| crystal | space group | case | functional | remark | result | observed |
|---|---|---|---|---|---|---|
| orthorhombic bismuth orthovanadate | - | - | an optimally tuned hybrid (PBE-based) | - | tuned share of exact exchange at short range 18.6 %; spread of the Wannier function that it's tuned on 1.10 Å² | - |
| niobium monophosphide (112) surface | I4₁md | - | r²SCAN | - | surface energy 2.21 J/m2 | - |
| TbCoGa₄Ge | P4/mmm | - | r²SCAN | - | formation energy -0.41 eV/atom | - |
| perovskite CdVO₃ (121) surface | - | - | r²SCAN | perhaps lowered by a distortion | surface energy 0.87 J/m2 | - |
| In₇Te₁₀ | R32 | - | r²SCAN | - | volume 38.0 Å³/atom | volume 35.52 Å³/atom (diffraction) |
| La₂Si₃O₉ | P6₃/m | - | PBE0 | - | calculated least direct gap 7.21 eV; calculated band gap with spin-orbit coupling 7.01 eV; density 4.07 g/cm³; energy above competing phases 35 meV/atom | - |
| Sc₉Al₃O₂ | P3̄m1 | - | r²SCAN+rVV10 | - | volume 18.1 Å³/atom | - |
| Zn₃Mo₂O₉ | P2₁/m | - | HSE06 | - | calculated least direct gap 4.87 eV; calculated band gap with spin-orbit coupling 4.80 eV; density 4.20 g/cm³; energy above competing phases -2 meV/atom | - |
| CrCo₄ | I4/m | - | r²SCAN | - | density 8.56 g/cm³; energy above competing phases 164 meV/atom; cohesive energy 4.32 eV/atom; states at Fermi level 1.02 per eV per atom | - |
| Co2TiGe | Fm-3m | (110) surface | RPBE | - | adsorption energy of N by RPBE -1.38 eV | - |
| NiGeTeO₆ | P3̄1c | - | r²SCAN+U+rVV10 | - | shear modulus 86 GPa; Young's modulus 220 GPa | - |
| Cd₃BeS₄ | I4̄2m | - | HSE06 | - | net magnetic moment 0.00 μB/atom | - |
| CuPtAsS₂ (150) surface | Cmc2₁ | - | r²SCAN | - | surface energy 0.74 J/m2 | - |
| ScNbNi₂Sn₂ | R3m | - | r²SCAN+rVV10 | - | density 7.54 g/cm³; energy above competing phases -105 meV/atom; cohesive energy 5.18 eV/atom | - |
| SrZnBi₂ (114) surface | I4/mmm | - | GGA-PBEsol | - | work function 3.69 eV | - |
| InRuO4 | I41md | (110) surface | r²SCAN | - | surface energy 1.19 J/m2 | - |
| MgIn2GeN4 | Pmn21 | (110) surface, slab: large | the study of adsorption in HSE06 (starting from r²SCAN's structures) | at this coverage | adsorption energy of H by HSE06 -0.88 eV | - |
| Cu16Cd8Sn7MoTe32 | I-42m | - | r²SCAN+rVV10 | the magnetic order is undecided | largest atomic moment 1.52 μB; magnetisation 0.01 T | - |
| GdBiBr₆ | C2 | - | r²SCAN+rVV10 | - | shear modulus 6 GPa; Young's modulus 15 GPa | - |
| ZrSnTe₄ | Cmc2₁ | temperature: 300, doping: 20 | r²SCAN | - | calculated band gap with spin-orbit coupling, negative for an overlap 0.27 eV | - |
| ZnInGaO4 | R3m | (11-20) surface | the study of adsorption in HSE06 (starting from r²SCAN's structures) | - | adsorption energy of CO by HSE06 -1.02 eV | - |
| Sc₆Os₇Al₁₆ | Fm3̄m | - | r²SCAN+rVV10 | - | shear modulus 87 GPa; Young's modulus 219 GPa | - |
| Fe₂NiB (321) surface | I4̄ | - | r²SCAN | - | surface energy 2.51 J/m2 | - |
| Hf₄AlP | I422 | - | r²SCAN+rVV10 | - | net magnetic moment 0.00 μB/atom | - |
| LiCr₂B₆ | P6/mmm | - | r²SCAN | - | largest atomic moment 1.88 μB; magnetisation 0.00 T; size of the spin polarisation at Fermi level 0.00 %; lead of parallel spins over the best other order -111 meV per magnetic atom | - |
| Tl7AlSb8 | F-43m | - | r²SCAN+rVV10 | - | shear modulus 18 GPa; Young's modulus 46 GPa | - |
| LaPdSn | Pnma | - | r²SCAN+rVV10 | - | net magnetic moment 0.00 μB/atom | - |
| YHg₈Cd₇O₁₆ | C2/m | - | HSE06 | - | density 8.44 g/cm³; energy above competing phases 29 meV/atom | - |
| Sc₉As₅O₅ | P4/n | - | r²SCAN+rVV10 | - | volume 16.6 Å³/atom | - |
| ludwigite-type Ni₂GaO₂(BO₃) | - | - | r²SCAN+U | - | calculated least direct gap 3.38 eV; calculated band gap with spin-orbit coupling 3.28 eV | - |
| Sr₅SnNb₃₆O₉₆ | Pm | - | r²SCAN | - | density 5.01 g/cm³; energy above competing phases 14 meV/atom; cohesive energy 6.68 eV/atom | - |
| Ba₄Sb₂O (101) surface | I4mm | - | r²SCAN | - | surface energy 0.52 J/m2 | - |